Computed values

| compound | space group | case | method | remark | V/N [Å³/atom] | lab value |
|---|---|---|---|---|---|---|
| FeCu4In | F-43m | - | r2SCAN meta-GGA | not the ground state | 13.5 | - |
| Ga2Se4Zn | P-42m | - | MACE-MPA-0 (machine-learned potential) | - | 25.3 | - |
| Cd3S4TeZn2 | R3m | - | r2SCAN meta-GGA | - | 24.8 | - |
| InRh2Zn | P4/mmm | +2% biaxial strain parallel to (110) | HISS | - | 15.0 | - |
| delafossite ScCuO2 | R-3m | +1.5% biaxial strain in the (11-20) plane | HSE06 hybrid DFT | - | 13.0 | unstrained ScCuO2 (R-3m): volume 12.75 Å³/atom (diffraction) |
| HfN2Zr | I41/amd | - | SOGGA | - | 11.5 | - |
| Cu3Au-type Ir3V | - | - | GGA-PBEsol | - | 13.7 | volume 13.85 Å³/atom (diffraction) |
| AlGa3P2Sb2 | Pmm2 | - | optPBE-vdW | - | 25.4 | - |
| CaO2Zn | P3121 | - | HSE06 hybrid DFT | - | 13.9 | - |
| Ta2Zr2CN | P3m1 | - | r2SCAN meta-GGA | - | 15.0 | - |
| BaCd2P2 | I4/mmm | - | GGA-PBEsol | - | 23.8 | - |
| Ba3CdPd3Si2Zn3 | Cm | - | HSE06 hybrid DFT | - | 25.0 | - |
| CoGeIrMn | F-43m | pressurized to 12 GPa | DFT-LDA | - | 12.0 | - |
| HfTa2TiN2 | Pm | - | HSE06 hybrid DFT | - | 13.4 | - |
| PdPtTi6 | Pm-3 | +2.25% biaxial strain parallel to (110) | DFT-LDA | - | 15.3 | - |
| Y2InSe | R-3m | - | r2SCAN meta-GGA | - | 26.6 | - |
| Ge2Si3 | R3m | - | GGA-PBEsol | - | 21.0 | - |
| As2Cu2Zr | P-3m1 | - | HSE12s | - | 17.3 | - |
| zinc-blende CdTe | - | uniaxial [110] strain of +4.5% | GGA-PBEsol | - | 34.6 | unstrained CdTe (F-43m): volume 34.01 Å³/atom (diffraction) |
| OPScZn | P4/nmm | - | PET-OMAD-S (machine-learned potential) | - | 14.4 | - |
| AlPd2 | I4/mmm | - | HISS | - | 14.3 | - |
| GaN3Sc2 | I4/mmm | pressurized to 3 GPa | r2SCAN meta-GGA | - | 10.8 | - |
| CsI6InSr | P312 | - | r²SCAN+D3(BJ) | - | 51.0 | - |
| Ag2GeHgSe2Te2 | Fmm2 | uniaxial [100] strain of +1.5% | GGA-PBEsol | - | 28.6 | - |
| Hg4MgSeTe4 | R3m | - | N12 | - | 33.8 | - |
| Hf2S2Se4Sn | P3m1 | +3% biaxial strain parallel to (0001) | PET-OMAD-S+D3(BJ) (machine-learned potential) | - | 23.1 | - |
| ZrNbB4 | Pmma | 2 + 2 superlattice | TM | - | 9.6 | - |
| C5Nb2RuW2 | P3m1 | - | PET-OMat-S (machine-learned potential) | - | 10.9 | - |
| B2PSb | R3m | -1% uniaxial strain along [11-20] | r2SCAN meta-GGA | - | 14.7 | - |
| Mn4Mo | I4/m | - | MACE-MPA-0 (machine-learned potential) | - | 12.2 | - |
| AlGaPN | I-4m2 | - | HSE06 hybrid DFT | - | 12.8 | - |
| Y2SbTe | C2/m | - | GGA-PBEsol | - | 28.4 | - |